Calculated properties

Compound & Functional & Remark & Maximum zone-center phonon frequency (no LO-TO splitting) [cm⁻¹] & lab value \\
\hline
cubic lithium iodide & r2SCAN+D4 & without LO-TO splitting & 134 & LiI (Fm-3m): highest zone-centre phonon 144 cm⁻¹ (film, far-infrared transmission) \\